- C₄H₁₄N₂O₁₆Se₆Zn₂ [P-1, #2]: HSE06 calculated band gap 5.21 eV
- Al₃VTi₆ [P2₁/m, #11]: r²SCAN NN Ti–V separation 2.67 Å, NN Ti–Al separation 2.73 Å, distance between nearest titanium atoms 2.78 Å
- Co₂LaGeP [I4mm, #107]: r²SCAN small-sphere absorption in water over the 400–700 nm range 16 μm²/μm³, small-sphere absorption in water over the 700–1350 nm range 7.6 μm²/μm³
- CdNaFrSe₂ [I-4m2, #119]: r²SCAN+rVV10 mean atoms-in-molecules (AIM) charge on Fr 0.80 e, mean atoms-in-molecules (AIM) charge on Na 0.81 e, mean atoms-in-molecules (AIM) charge on Cd 0.65 e, mean atoms-in-molecules (AIM) charge on Se -1.13 e
- Ba₃In₂P₄O₁₆ [P2₁/c, #14]: r²SCAN r2SCAN band gap before spin-orbit correction 4.76 eV
- C₄H₂₀B₆N₂O₁₄ [P-1, #2]: r²SCAN+rVV10 2p-projected electron count per O site in the occupied bands 4.9, barycentre of the filled part of the O 2p band referenced to the valence band edge E_v -3.17 eV, 2p-projected electron count per N site in the occupied bands 3.7, barycentre of the filled part of the N 2p band referenced to the valence band edge E_v -6.10 eV
- AlSb₂Te₂BrCl₄ [C2/c, #15]: r²SCAN+rVV10 average Bader volume per Al atom 4.5 Å³, average Bader volume per Sb atom 25.5 Å³, average Bader volume per Te atom 36.1 Å³, average Bader volume per Br atom 30.9 Å³, average Bader volume per Cl atom 32.5 Å³
- HfHg₃Se₂F₆ [P-3m1, #164]: r²SCAN + SOC valence-band spin splitting 0.00 meV, valence-band spin-splitting strength α_v 0.00 eV Å, spin-orbit-induced spin splitting in the conduction band 0.00 meV, spin-splitting coefficient α for conduction electrons 0.00 eV Å
- ZnLa₇ [Fm-3m, #225]: r²SCAN elastic stiffness C11 37.6 GPa, elastic stiffness C12 22.5 GPa, elastic stiffness C44 27.5 GPa
- SbF₃ [C2/m, #12]: HSE06 calculated band gap 5.41 eV; vs experimental value: SbF3 (Ama2): optical gap = 4.3 eV (UV-vis-NIR absorption edge)
- ReCsBrCl₃ [Ama2, #40]: r²SCAN + SOC r²SCAN bandgap including SOC 1.27 eV
- Zn₄Cu₄Sc [I4/mmm, #139]: r²SCAN volume per atom 13.7 Å³/atom
- MnFe₃Sb₂P₆O₂₄ [P1, #1]: r²SCAN+U 3d-projected electron count per Mn site in the occupied bands 4.9, barycentre of the filled part of the Mn 3d band referenced to the valence band edge E_v -3.27 eV, 3d-projected electron count per Fe site in the occupied bands 5.6, barycentre of the filled part of the Fe 3d band referenced to the valence band edge E_v -5.86 eV, 5s-projected electron count per Sb site in the occupied bands 1.7, barycentre of the filled part of the Sb 5s band referenced to the valence band edge E_v -5.99 eV
- Ag₂BaGeS₄ [I-42m, #121]: r²SCAN energy spacing of the two uppermost valence bands 1.32 eV
- FeCaNaH₆ [F-43m, #216]: r²SCAN effective mass of electrons 3.10 m_e
- HgCeCsTe₃ [Cmcm, #63]: r²SCAN+rVV10 5p-projected electron count per Cs site in the occupied bands 6.0, barycentre of the filled part of the Cs 5p band referenced to the valence band edge E_v -8.97 eV, 5d-projected electron count per Ce site in the occupied bands 1.8, 4f-projected electron count per Ce site in the occupied bands 1.3, barycentre of the filled part of the Ce 4f band referenced to the valence band edge E_v -0.18 eV, 5d-projected electron count per Hg site in the occupied bands 9.9
- hexagonal K3Bi [P63/mmc]: r²SCAN+rVV10 ab-plane hole mass 5.8 m_e, effective hole mass along the crystallographic c axis 2.6 m_e
- TaSrBaN₃ [C2/c, #15]: HSE06 calculated band gap 2.29 eV
- Ba₂As₂TeO₉ [P-1, #2]: r²SCAN + SOC valence-band spin splitting 0.00 meV, valence-band spin-splitting strength α_v 0.00 eV Å, spin-orbit-induced spin splitting in the conduction band 0.00 meV, spin-splitting coefficient α for conduction electrons 0.00 eV Å
- KNbBr6 [C2/c]: r²SCAN+rVV10 NN Nb–Br separation 2.51 Å, NN K–Br separation 3.32 Å
- GaAuPdSc [F-43m, #216]: r²SCAN volume per atom 16.8 Å³/atom
- CuIrZr₂ [Pmc2₁, #26]: r²SCAN principal component of the electric field gradient at the copper site 4.36 ×10²¹ V/m², EFG asymmetry parameter η at the Cu site 0.06, size of the Cu NMR quadrupolar coupling C_Q 23.2 MHz, maximum copper nuclear quadrupole resonance (NQR) frequency 11.6 MHz
- TiCuF₆ [C2/c, #15]: r²SCAN effective mass of holes at 3° to the a-axis 12 m_e
- CoCe₂BaN₄ [Cmcm, #63]: r²SCAN effective mass of electrons along the crystallographic c axis 6.1 m_e, conduction-band effective mass along a 18 m_e, electron m* (∥ b) 18 m_e
- ZnMgK₂F₆ [P4/mmm, #123]: r²SCAN shifted to the HSE06 gap n_∞ 1.44, electronic contribution to the dielectric constant 2.06, refractive index at 589 nm 1.44, optical birefringence (λ → ∞) 0.004, birefringence value (Δn) at λ = 589 nm 0.004, ν_d 120
- C₁₄H₁₄Cl₂CuN₂O₂ [P-1, #2]: r²SCAN+rVV10 net spin moment 0.03 μB/atom
- RuSi [C2/m, #12]: r²SCAN imaginary dielectric function ε_2 (interband only) at 3 eV 17, imaginary dielectric function ε_2 (interband only) at 5 eV 11
- ordered CdTe₀.₂S₀.₈ [I-4m2, #119]: r²SCAN+rVV10 effective mass of conduction electrons within the a–b plane 0.14 m_e, effective mass of electrons along the crystallographic c axis 0.14 m_e
- C6H6AgClO4 [Cmcm]: r²SCAN+rVV10 elastic stiffness C11 35.1 GPa, elastic stiffness C12 6.3 GPa, elastic stiffness C13 21.2 GPa, elastic stiffness C22 41.6 GPa, elastic stiffness C23 22.6 GPa, elastic stiffness C33 40.5 GPa
- RuSrO₃ [P6₃/mmc, #194]: r²SCAN real relative permittivity (n² − k²) at 633 nm 0.99, ε_2 at 633 nm 2.3
- LaCuTe2 [P21/c]: r²SCAN+rVV10 size of the Cu NMR quadrupolar coupling C_Q 5.82 MHz, maximum copper nuclear quadrupole resonance (NQR) frequency 3.00 MHz
- VNa₆Br₈ [Fm-3m, #225]: r²SCAN+U+rVV10 mean atoms-in-molecules (AIM) charge on Na 0.87 e, mean atoms-in-molecules (AIM) charge on V 1.36 e, mean atoms-in-molecules (AIM) charge on Br -0.82 e